Volume: theory against experiment

Sc6RhTe2 (P-62m)
- calculated, PBE: 22.19 Å³/atom
- calculated, PBEsol: 21.31 Å³/atom
- calculated, r²SCAN+rVV10: 21.79 Å³/atom
- calculated, r2SCAN: 22.04 Å³/atom
- calculated, SevenNet-l3i5 (machine-learned potential): 22.22 Å³/atom
- expt.: 22.00 Å³/atom (diffraction)

RbC2N3 (Pbcm)
- calculated, PET-MAD-S 1.6 (machine-learned potential): 17.98 Å³/atom
- calculated, PBEsol: 17.6 Å³/atom
- expt.: 18.06 Å³/atom (diffraction)

ZnSiO3 (Pbca)
- calculated, r²SCANh: 11.01 Å³/atom
- calculated, r2SCAN: 11.08 Å³/atom
- expt.: 10.91 Å³/atom (diffraction)

C4H7N3O4S (P21/c)
- calculated, r²SCAN+rVV10: 9.09 Å³/atom
- expt.: 9.78 Å³/atom (293 K, diffraction)

C8H4N2 (Pmn21)
- calculated, r²SCAN+rVV10: 11.37 Å³/atom
- expt.: 12.17 Å³/atom (295 K, diffraction)

C3H6N7NaO2 (C2/c)
- calculated, r²SCAN+rVV10: 9.89 Å³/atom
- expt.: 10.37 Å³/atom (150 K, diffraction)

C12H10Dy2O16 (P-1)
- calculated, r²SCAN+rVV10: 9.79 Å³/atom
- expt.: 10.23 Å³/atom (293 K, diffraction)

Yb2Tl (Pnma)
- calculated, r2SCAN: 29.39 Å³/atom
- expt.: 31.13 Å³/atom (diffraction)